## Sb₅O₇I (P2₁/c, #14), geometry optimized at the r²SCAN+rVV10 level
CAM-B3LYP results
calculated least direct gap: 6.37 eV
measured: optical gap = 3.3 eV (2MC, single crystal, 298 K, optical absorption edge)

## TiOBr (Pmmn, #59)
vdW-DF-cx results
lattice constant a: 3.348 Å
lattice constant b: 4.010 Å
lattice constant c: 7.956 Å
measured: a = 3.485 Å (short in-plane axis, on the paper's own axes)

## cubic TiBr₄
PBE0 results
formation energy: -1.37 eV/atom
measured: formation enthalpy = -616.5 kJ/mol (powder, 298.15 K, calorimetry of the direct reaction of titanium with bromine)

## AlCl₃ (C2/m, #12)
r²SCAN0 results
volume: 23.2 Å³/atom
measured: volume = 22.09 Å³/atom (diffraction)

## rock-salt BaS (Fm3̄m, #225), geometry optimized at the r²SCAN+rVV10 level
r²SCAN+rVV10 with independent particles and HSE06's gap, at long wavelengths results
refractive index: 2.10
birefringence: 0.000
measured: refractive index = 2.155 (B1, rock salt, at 589 nm)

## L12-ordered PtFe₃
LAK results
lattice constant a: 3.813 Å
measured: a = 3.87 Å (diffraction)

## Os (P63/mmc)
revPBE results
lattice constant a: 2.761 Å
lattice constant c: 4.356 Å
measured: a = 2.734, c = 4.32 Å (299 K)

## monoclinic B2S3 (P21/c)
B3LYP results
remark: it relaxed far from the starting structure
calculated band gap: 4.12 eV
measured: B2S3 (phase not stated): band gap = 3.7 eV

## Ni3(BO3)2 (Pnnm)
PBE0 results
volume: 9.1 Å³/atom
measured: volume = 9.07 Å³/atom (diffraction)

## InAs
r²SCAN+rVV10 results
lattice constant a: 6.083 Å
measured: a = 6.058 Å (cubic)

## K₂B₄O₇ (P1̄, #2)
hybrid DFT (HSE06) results
volume: 12.1 Å³/atom
measured: volume = 11.92 Å³/atom (diffraction)

## CuLa₃O₂S₃ (Pnma, #62), using the r²SCAN-relaxed structure
mBJ results
calculated band gap: 1.46 eV